compound & space group & system & theory & bulk modulus [GPa] & observed \\
\hline
wurtzite zinc sulphide & P63mc, hexagonal & P = 7.5 GPa & PET-OMAD-S (machine-learned potential) & 109 & ZnS (P63mc) at ambient pressure: bulk modulus 76 GPa (single crystal) \\
Zr3TiN4 & Pm-3m, cubic & - & PET-OMAD-S (machine-learned potential) & 240 & - \\
Sr2TeO & P4/mmm & - & DFT (PBEsol) & 45 & - \\
TaCo2Al & P4/mmm, tetragonal & - & SevenNet-0 (machine-learned potential) & 186 & - \\
PbSi3O8 & Immm, orthorhombic & - & DFT (PBEsol) & 230 & - \\
AlBP2 & P3m1 & +0.5% biaxial strain in the (11-20) plane & DFT (PBEsol) & 105 & - \\
SnSi5 & I-4m2 & - & PET-MAD-S 1.6 (machine-learned potential) & 77 & - \\
Y3LuNi4Sb4 & P-43m, cubic & - & PET-OMAD-S (machine-learned potential) & 97 & - \\
TiMo3 & P4/mmm, tetragonal & - & DFT (r2SCAN) & 223 & - \\
TaMo3 & P4/mmm & - & PET-OMAD-S (machine-learned potential) & 239 & - \\
antifluorite lithium telluride & - & - & DFT (PBE) & 26 & - \\
TaNbSi & P3m1, trigonal & - & DFT (r2SCAN) & 165 & - \\